- tetragonal ordered GaAs0.625Sb0.375 (space group #81), S at the As position (site 2 of 4), substituted fraction x = 1/10: r2SCAN meta-GGA length of lattice vector a 5.875 Å, c lattice constant 11.60 Å, mean dopant-site bond length (CN = 4) 2.515 Å, volume change per atom 0.428 %
- TiTaMoIr, (110) thin film, thickness of about 9 Å, with substitution of the outermost Ir by Co: r2SCAN meta-GGA workfunction 4.52 eV
- rhombohedral NaRhSe2 (space group #166): DFT (PBEsol) calculated widest band gap in the vicinity of the Fermi level 0.492 eV, calculated E_LUMO − E_HOMO 0.492 eV
- rhombohedral Rb4CdCl6 (space group #167), Na at the Rb position (8-fold site), substituted fraction x = 1/16: MN15 calculated widest band gap in the vicinity of the Fermi level 6.410 eV, calculated E_LUMO − E_HOMO 6.410 eV
- orthorhombic LaScC (space group #59), (010)-oriented surface, 18.3-Å-thick slab: DFT (PBEsol) calculated E_g 0.00 eV
- monoclinic Ti5TaN6 (space group #12), (010)-oriented surface, 9.0-Å-thick slab: vdW-DF-cx (remark: doubtful: it includes the strain energy of another functional's geometry) E_surf 3.08 J m⁻²
- tetragonal NaAgInGaTe4 (space group #82): DFT-LDA E_mix (ref. NaAgIn2Te4 and NaAgGa2Te4, both I-42m) -2.023 meV per atom
- chalcopyrite AgAlS2, Hg at the Al position, substituted fraction x = 1/8: HLE17 net spin magnetic moment per cell 0.993 Bohr magnetons, largest atomic spin magnetic moment 0.101 Bohr magnetons
- tetragonal Pt4ZnAl3 (space group #139), (100)-oriented surface, 4.0-Å-thick slab: r2SCAN meta-GGA average distance from each atom to its closest neighbor 2.516 Å, slab thickness between the outermost nuclei 2.519 Å, minimum atomic pair distance r_min 2.476 Å
- orthorhombic B4N3P (space group #38), C at the P position, substituted fraction x = 1/8: AM05 (remark: doubtful: it includes the strain energy of another functional's geometry) energy of substitution -2.94 eV
- Ni: r2SCAN meta-GGA density of states N(E) averaged over approximately E_F ± 0.4 eV 1.214 states/eV per atom, spin polarization near the Fermi level -76.41 %, largest atomic spin magnetic moment 0.752 Bohr magnetons [experiment: ordered moment 0.62 μB (for Ni, neutron scattering)]
- orthorhombic Ca2Au3Zn4Sn (space group #21), In at the Au position (8-fold site), substituted fraction x = 1/9: GAM (remark: doubtful: it includes the strain energy of another functional's geometry) energy of substitution 0.53 eV
- orthorhombic Sr2Pd4GeAs3 (space group #21), Ba at the Sr position, substituted fraction x = 1/6: HSE06 hybrid DFT density of states N(E) averaged over approximately E_F ± 0.4 eV 0.414 states/eV per atom
- cubic Ba2FeBiO6 (space group #225), (110)-oriented surface, 5.8-Å-thick slab: DFT (PBEsol) (remark: not the ground state) largest atomic spin magnetic moment 1.982 Bohr magnetons
- arsenopyrite-type FeAsSe, (010)-oriented surface, 14.5-Å-thick slab: HISS calculated E_g 0.31 eV [experiment: bulk FeAsSe (arsenopyrite type, P21/c): band gap 0.6 eV (ceramic, thermal gap, from data at 600-900 K, resistivity versus temperature)]
- tetragonal NdTeCl (space group #129), (001)-oriented surface, 8.0-Å-thick slab: v2-sregTM VBM depth below vacuum 5.98 eV
- orthorhombic Ag2AsSe3 (space group #44): r2SCAN meta-GGA heat of formation -0.11 eV per atom
- hexagonal Ti2PBi (space group #194), (11-20)-oriented surface, 9.1-Å-thick slab: EV93 density of states N(E) averaged over approximately E_F ± 0.2 eV 0.610 states/eV per atom
- cubic NbO (space group #221), Sc at the Nb position, substituted fraction x = 1/12: DFT (PBEsol) density of states N(E) averaged over approximately E_F ± 0.4 eV 0.339 states/eV per atom
- tetragonal MnNiN2 (space group #122), Al at the Ni position, substituted fraction x = 1/8: DFT (PBEsol) density of states N(E) averaged over approximately E_F ± 0.4 eV 0.668 states/eV per atom
- rhombohedral IrRh4 (space group #166), Ag at the Rh position (next to 3 Ir and 9 Rh), substituted fraction x = 1/28: r2SCAN meta-GGA length of lattice vector a 2.699 Å, c lattice constant 33.06 Å, mean dopant-site bond length (CN = 12) 2.739 Å, volume change per atom 0.629 %
- rhombohedral RhPt2Zn (space group #166), (11-20)-oriented surface, 9.6-Å-thick slab: r2SCAN+D3(BJ) (remark: doubtful: it includes the strain energy of another functional's geometry) E_surf 2.46 J m⁻²
- tetragonal Rb2ScAgF6 (space group #139), Cl at the F position, substituted fraction x = 1/18: HSE06 hybrid DFT calculated widest band gap in the vicinity of the Fermi level 4.673 eV, calculated E_LUMO − E_HOMO 4.673 eV
- trigonal Cu2Al3 (space group #164), Ag at the Al position (11-fold site), substituted fraction x = 1/18: r2SCAN+SOC (remark: doubtful: it includes the strain energy of another functional's geometry) energy of substitution -0.06 eV
- HfIrSn (space group F-43m), (110) surface, 11.1 Å film: HSE06 hybrid DFT workfunction 4.07 eV
- rhombohedral CaZnSbH (space group #166), (11-20)-oriented surface, 8.6-Å-thick slab: HISS+SOC calculated E_g 1.97 eV
- tetragonal TiNb4Mo5 (space group #123), (101)-oriented surface, 12.5-Å-thick slab: DFT (PBEsol) density of states N(E) averaged over approximately E_F ± 0.2 eV 0.884 states/eV per atom
- trigonal ordered In0.375Ga0.625Se (space group #156), neutral vacancy on the Se sublattice (site 8 of 8), 64-site supercell: r2SCAN+D3(BJ) average outward movement of the atoms coordinating the defect site -0.266 Å, maximum change in position of a host atom 0.271 Å
- orthorhombic Y5Ni2Bi (space group #69), neutral Ni-on-Y antisite defect (14-fold site), 32-site supercell: DFT (PBEsol) density of states N(E) averaged over approximately E_F ± 0.4 eV 0.976 states/eV per atom
- monoclinic ZrSnTe4 (space group #10), two-dimensional structure, N = 2 layers: r2SCAN+D3(BJ) average distance from each atom to its closest neighbor 2.909 Å, thickness excluding van der Waals radii 10.35 Å, average interlayer spacing 6.823 Å
- TaWMo (space group Fmm2): r2SCAN meta-GGA length of lattice vector a 3.197 Å, lattice parameter b 4.573 Å, c lattice constant 13.50 Å, density 15.50 g/cc, average distance from each atom to its closest neighbor 2.730 Å, minimum atomic pair distance r_min 2.703 Å
- monoclinic SrPdIn4 (space group #11), (100)-oriented surface, 8.8-Å-thick slab: r2SCAN meta-GGA density of states N(E) averaged over approximately E_F ± 0.2 eV 0.537 states/eV per atom